Calculated properties

formula  symmetry  case  theory  result  experimental value
α-cristobalite SiO2  P41212  (001) surface, 7.1 Å film  HSE06@PBE  calculated direct band gap 5.371 eV  bulk SiO2 (P42/mnm): optical gap = 8.75 eV (single crystal, 290 K, optical absorption threshold)
FeNiSe2  P-3m1, #164  -  GGA-PBEsol  lowest zone-centre optic mode frequency (negative when imaginary) 74.96 1/cm  -